DFT results

strontium selenite [P21/m, #11], (001) face, slab thickness = 6.2 Å; HSE06; computed electronic band gap: 5.60 eV
LaYTe2O2 [Aea2]; HSEsol; computed electronic band gap: 0.00 eV
MnNi2Zn [Fm-3m, #225], (110) face, slab thickness = 6.0 Å; HSE06; computed electronic band gap: 0.00 eV
Ba2SiO2S2 [P21/m, #11], (010) face, slab thickness = 9.1 Å; HSE06; computed electronic band gap: 4.30 eV
SbAlTe3 [P-1, #2], (100) face, slab thickness = 8.1 Å; HSE06; computed electronic band gap: 1.78 eV
ordered ZnSn0.5Si0.5As2 [I-42m, #121], (100) face, slab thickness = 8.5 Å; HSE06; computed electronic band gap: 0.66 eV
calcium fluorotitanate [Fm-3m, #225]; HSE12s; computed electronic band gap: 7.67 eV
ZrAuGa, (11-20) film, about 9 Å thick, with Ag for the outermost Au; HSE06; computed electronic band gap: 0.00 eV
Ta6NbCo6 [R-3m, #166]; HSE06; computed electronic band gap: 0.00 eV
Mg8PdAu2 [Immm, #71], (001) face, slab thickness = 6.2 Å; HSEsol; computed electronic band gap: 0.00 eV
MoRu2Ni [Imm2, #44], (100) face, slab thickness = 4.1 Å; r2SCAN; computed electronic band gap: 0.00 eV
Nb2W3Mo4 [P-3m1, #164], (11-20) face, slab thickness = 6.7 Å; r2SCAN; computed electronic band gap: 0.00 eV
ordered Sn0.6Si0.4 [Imm2, #44]; PBEsol (remark: doubtful: it relaxed to a cell whose proportions differ from the given one's by over 8%); computed electronic band gap: 0.00 eV
A15 Nb3Te; r2SCAN; computed electronic band gap: 0.00 eV [measured: band gap = 0 eV (A15, a metal, no gap)]
Ti8CdCu3 [C2/m]; optB88-vdW; computed electronic band gap: 0.00 eV
PdAu4Al [Amm2, #38]; HSE06; computed electronic band gap: 0.00 eV
Co2Ni7 [P-31m, #162], (11-20) face, slab thickness = 4.2 Å; LDA; computed electronic band gap: 0.00 eV
TaIr3 [R-3m, #166]; PBEsol; computed electronic band gap: 0.00 eV
LiHTe [Pmc21, #26], (110) face, slab thickness = 11.2 Å; PBEsol+D3(BJ); computed electronic band gap: 2.22 eV
CoNiW2P4 [P-3m1, #164], (10-10) face, slab thickness = 8.6 Å; r2SCAN; computed electronic band gap: 0.00 eV
ordered Ta0.5Nb0.5W2 [P-3m1, #164]; HSE06; computed electronic band gap: 0.00 eV
tetragonal scheelite bismuth orthovanadate; r2SCAN; computed electronic band gap: 2.42 eV
ordered Ba0.2Ca0.8Te [C2/m, #12]; PBEsol; computed electronic band gap: 1.32 eV
vanadia [P21/c, #14], sheet, 1-layer; LDA+U; computed electronic band gap: 2.66 eV [measured: bulk V2O5 (Pmmn): band gap = 2.23 eV]
K2LiAgTiS4 [P1, #1]; HSE06; computed electronic band gap: 1.13 eV
ordered SnSe0.25Te0.75 [P2/c, #13], (010) face, slab thickness = 8.8 Å; r2SCAN; computed electronic band gap: 0.40 eV
Na4SnSe4 [P-421c, #114], (101) face, slab thickness = 10.8 Å; vdW-DF3-opt1; computed electronic band gap: 1.69 eV [measured: bulk Na4SnSe4 (tetragonal): band gap = 2.17 eV (single crystal)]
In3SeF7 [P3m1, #156], sheet, 2-layer; r2SCAN+D4; computed electronic band gap: 3.24 eV
Pt2Pd7 [P-31m]; HSE06; computed electronic band gap: 0.00 eV
Cd2OS [Cm], (010) surface, 5.8 Å film; HSE06; computed electronic band gap: 2.29 eV
NdZnAsO [P4/nmm, #129], (100) face, slab thickness = 4.0 Å; PBEsol; computed electronic band gap: 0.00 eV [measured: bulk NdZnAsO (P4/nmm): optical gap = 1.9 eV (roughly, at an unstated temperature, by optical measurement)]
Rh2CoSe6 [C2/m, #12], (110) face, slab thickness = 14.3 Å; HSE06; computed electronic band gap: 0.00 eV